HSE06 gives a (001)-oriented LuNiAl2 surface (space group Cmcm) (16.9 Å film) a theoretical band-gap energy of 0.0 eV.
HISS gives a (001)-oriented BaCuSnSb surface (space group Cmcm) (12.0 Å film) a theoretical band-gap energy of 0.0 eV.
HSE06 predicts that a (11-20)-oriented ZnAlAsS surface (space group R3m) (7.8 Å film) has a theoretical band-gap energy of 2.8 eV.
LDA predicts that A15 trivanadium silicide has a theoretical band-gap energy of 0.0 eV. As measured, it has a band gap of 0 eV (a metal, no gap).
PBEsol predicts that a (001)-oriented LaPdIn2 surface (space group Cmcm) (11.2 Å film) has a theoretical band-gap energy of 0.0 eV.
HISS predicts that the (110) surface of Co2Pt (space group I4/mmm) (3.7 Å film) has a theoretical band-gap energy of 0.0 eV.
HSE06 predicts that Ba3CaSr4Cd8 (space group R3m) has a theoretical band-gap energy of 0.0 eV.
HSE06 gives the (010) surface of TlF (thallium fluoride) (space group Pmmn) (8.9 Å film) a theoretical band-gap energy of 4.2 eV.
r2SCAN predicts that a (11-20)-oriented Li4ZnN2 surface (space group R-3m) (3.6 Å film) has a theoretical band-gap energy of 1.1 eV.
HSE06 gives a (10-10)-oriented Ta2RuFe3 surface (space group P6_3/mmc) (8.2 Å film) a theoretical band-gap energy of 0.0 eV.
PBEsol predicts that a (110)-oriented Ta4Ru surface (space group I4/m) (10.2 Å film) has a theoretical band-gap energy of 0.0 eV.
HSE06 predicts that AuIn (space group P6_3/mmc) has a theoretical band-gap energy of 0.0 eV. In the lab, AuIn (phase not stated) shows a band gap of 0 eV (a metal, no gap).
HSE06+D3(BJ) predicts that Br4I3Cl (space group Imm2) has a theoretical band-gap energy of 2.1 eV.
HSEsol predicts that the (001) surface of Ni4ZnO5 (space group Immm) (21.9 Å film) (remark: not the ground state) has a theoretical band-gap energy of 1.9 eV.
LDA gives TaSn3TeS5Se2 (space group Pm) a theoretical band-gap energy of 0.0 eV.
HISS gives Zr2Fe8Si3Ge (space group Amm2) a theoretical band-gap energy of 0.0 eV.
PBEsol+DMFT predicts that BiRhBr6 (space group C2) has a theoretical band-gap energy of 1.4 eV.
vdW-DF3-opt1 predicts that a (100)-oriented Cd2HgS2Te surface (space group I-4m2) (6.5 Å film) has a theoretical band-gap energy of 0.8 eV.
HSE12s gives antiperovskite Cu4N (space group Pm-3m) a theoretical band-gap energy of 0.0 eV.
HSE06 gives ZnHg2SeTe2 (space group C2) a theoretical band-gap energy of 1.9 eV.
HISS predicts that the (100) surface of Zr2ZnAl (space group I4/mmm) (6.4 Å film) has a theoretical band-gap energy of 0.0 eV.
HSEsol predicts that ordered Ba0.5Sr1.5Zn (space group C2/m) has a theoretical band-gap energy of 0.0 eV.
HSE06 gives a (110)-oriented Pt3Cu2 surface (space group P4/m) (4.3 Å film) a theoretical band-gap energy of 0.0 eV.
TASK predicts that a (001)-oriented CsBeF3 surface (space group P2_12_12_1) (6.5 Å film) (remark: doubtful: the result may have an error that comes from the set-up or the analysis) has a theoretical band-gap energy of 7.6 eV.
r2SCAN predicts that Hf2TaSn2Se10 (space group C2/m) has a theoretical band-gap energy of 0.0 eV.
vdW-DF-C09 predicts that a (001)-oriented Hf2Ni2Zn3 surface (space group C2/m) (11.6 Å film) has a theoretical band-gap energy of 0.0 eV.
HSE06 gives the (010) surface of TiWB2 (space group Pmc21) (9.0 Å film) a theoretical band-gap energy of 0.0 eV.
HSE06 gives a (110)-oriented Pt5Cu surface (space group P4/mmm) (3.9 Å film) a theoretical band-gap energy of 0.0 eV.
BEEF-vdW predicts that Fe4Zn3 (space group I4/mmm) has a theoretical band-gap energy of 0.0 eV.
r2SCAN predicts that TlNO2 (thallium nitrite) (space group P3_121) has a theoretical band-gap energy of 1.8 eV.
r2SCAN+rVV10 predicts that the (001) surface of SrNi4P2 (space group P42/mnm) (7.0 Å film) has a theoretical band-gap energy of 0.0 eV.
HSE06 gives Nb3WCN3 (space group P3m1) a theoretical band-gap energy of 0.0 eV.